Al3Cu3N2F6 [P-4m2]
functional: PBE
remark: doubtful: the gap is so narrow that the bands may be crossed or inverted
calculated direct band gap: 0.188 eV

InGaN2 [P3m1]
functional: PBEsol+SOC
calculated direct band gap: 0.182 eV
measured: In0.5Ga0.5N (alloy, wurtzite, P63mc): band gap 1.75 eV (film, 295 K, optical absorption)

zinc thioaluminate, atomically thin sheet
functional: SCAN
calculated direct band gap: 2.168 eV

ferroelectric orthorhombic hafnium oxide, [100] axis strained uniaxially by +2%
functional: PBEsol
calculated direct band gap: 4.502 eV
measured: unstrained HfO2 (monoclinic, P21/c): smallest direct gap 5.61 eV (powder, 300 K, diffuse reflectance)